First-principles data

Formula & Space group & Functional & Bulk elastic modulus [GPa] & experiment \\
\hline
CuAgO2 & I4122 & DFT-LDA & 158 & CuAgO2 (C2/m): bulk modulus 118.2 GPa (high-pressure X-ray powder diffraction to 36 GPa) \\
NiAuSn4 & P4/mmm & r²SCAN & 83 & - \\
ScPd6Ga2 & C2/m & GGA-PBEsol & 165 & - \\
TaMo3Rh2Co2 & Fmm2 & GGA-PBEsol & 277 & - \\